formula & space group & system & functional & remark & result & lab value \\
\hline
LaAlGeTe & P-3m1 & (0001) surface & r²SCAN+rVV10 & - & WF 5.95 eV & - \\
α-LiUO2(AsO4) & - & (011) face & HSE06, as a correction to r²SCAN+rVV10 & - & ionization potential from the HSE06 hybrid functional 9.15 eV & - \\
Bi3SbS6 & Cm & - & r²SCAN+D4 & - & net magnetization 0.00 μ_B/atom & - \\
GdAlO3 (gadolinium aluminate) & Ia-3 & - & HSE06 & - & calculated minimum direct band gap 5.57 eV & GdAlO3 (Pnma): optical gap 7.08 eV (host exciton energy) \\
Sc7Zr2N6 & P-31m & (2-1-12) face & r²SCAN+rVV10 & - & WF 2.67 eV & - \\
InNb2CS2 & R-3m & - & r2SCAN & - & compression modulus 83 GPa & - \\
BiScSiO5 & P21/c & - & r2SCAN & - & net magnetization 0.00 μ_B/atom & - \\
GaSi22O44(AsO4) & C2 & - & r2SCAN & - & crystallographic density D_x 2.79 g/cm³; energy above the lowest-energy combination of other phases 27 meV/atom; cohesive energy 6.28 eV atom⁻¹ & - \\
Lu2YC & Immm & NM calculation & r²SCAN+D4 & - & crystallographic density D_x 7.96 g/cm³; DOS at E_F 1.068 per eV per atom & - \\
Hg32Be6RuSbSe40 & P2 & - & r²SCAN+rVV10 & - & formation energy -0.28 eV atom⁻¹ & - \\
Mn8Sb16O33 & P1 & - & r²SCAN+U & - & average volume per atom 15.8 Å³ per atom & - \\
Ba3Bi2Al2O3 & R32 & - & r2SCAN & - & crystallographic density D_x 5.58 g/cm³; energy above the lowest-energy combination of other phases 66 meV/atom; cohesive energy 4.82 eV atom⁻¹ & - \\
Li2CdSe2 & P4_2/nmc & (102) face & r²SCAN+rVV10 & - & ionization potential (IP) 4.94 eV & - \\
Li13Zn11N12 & P1 & - & PBEsol & - & formation energy -0.34 eV atom⁻¹ & - \\
Sr4LaAsSe4 & P4_2/m & (120) face & r²SCAN+rVV10 & - & surface energy γ 0.55 J/m² & - \\
Ti3Cu2ZnGa6 & I4/mmm & - & r²SCAN+rVV10 & the magnetic order is undecided & net magnetization 0.11 μ_B/atom & - \\
CoZn3 & I4/mmm & (112) face & r²SCAN+rVV10 & - & surface energy γ 1.76 J/m² & - \\
K3DyMgHfO6 & P6_322 & - & HSE06 & 4f levels left out & calculated minimum direct band gap 5.69 eV; calculated energy gap including spin-orbit interaction 5.64 eV & - \\
In2Si9C9O4 & P3m1 & no spin & r²SCAN+rVV10 & - & calculated minimum direct band gap 1.84 eV & - \\
K3Sr5Ge4Ta4O24 & P-6m2 & - & r2SCAN & the magnetic order is undecided & net magnetization 0.03 μ_B/atom & - \\
K3Na2Ag3Sn4O12 & C2/m & (001) face & r2SCAN & - & surface energy γ 0.66 J/m² & - \\
K6Li3Al3Sb2As4 & C2/c & - & r²SCAN+rVV10 & - & average volume per atom 26.2 Å³ per atom & - \\
Cr2C6SbTe2 & P-6m2 & - & SCAN & - & crystallographic density D_x 4.67 g/cm³; DOS at E_F 0.18 per eV per atom & - \\
TiTaAl2 & Pmmn & (121) face & r2SCAN & - & surface energy γ 1.96 J/m² & - \\
Ga2Al2GeSb2Te & C2 & (31-1) face & r²SCAN+rVV10 & may be polar & surface energy γ 0.77 J/m² & - \\
Bh CoPt & P-6m2 & - & r2SCAN & - & average volume per atom 13.4 Å³ per atom & CoPt (P4/mmm): volume 13.34 Å³/atom (diffraction) \\
Li2V7S8 & P-3m1 & - & r2SCAN & - & maximum atomic magnetic moment μ_max 2.30 μB; magnetization 0.00 T; lowest energy among non-FM spin configurations, referenced to FM -297 meV per magnetic atom & - \\
CuAl2PN4 & I-42m & (213) face & r2SCAN & may be polar & surface energy γ 2.51 J/m² & - \\
Cd5Zn(OH)S5Cl & Pm & - & HSE06+D3 & - & calculated minimum direct band gap 2.45 eV; calculated energy gap including spin-orbit interaction 2.43 eV; crystallographic density D_x 4.63 g/cm³; energy above the lowest-energy combination of other phases 33 meV/atom & - \\
Fe7Ni16B6 & I4/mmm & (101) surface & r2SCAN & - & r2SCAN molecular adsorption energy of H2O -0.60 eV & - \\
LaMn7Pt24 & Pm-3m & - & r2SCAN & - & crystallographic density D_x 17.48 g/cm³; energy above the lowest-energy combination of other phases 65 meV/atom; cohesive energy 5.61 eV atom⁻¹; DOS at E_F 0.80 per eV per atom & - \\
Ba5O(PO4)3 & P63/m & - & r2SCAN & - & maximum atomic magnetic moment μ_max 0.90 μB; magnetization 0.00 T; lowest energy among non-FM spin configurations, referenced to FM -3 meV per magnetic atom & - \\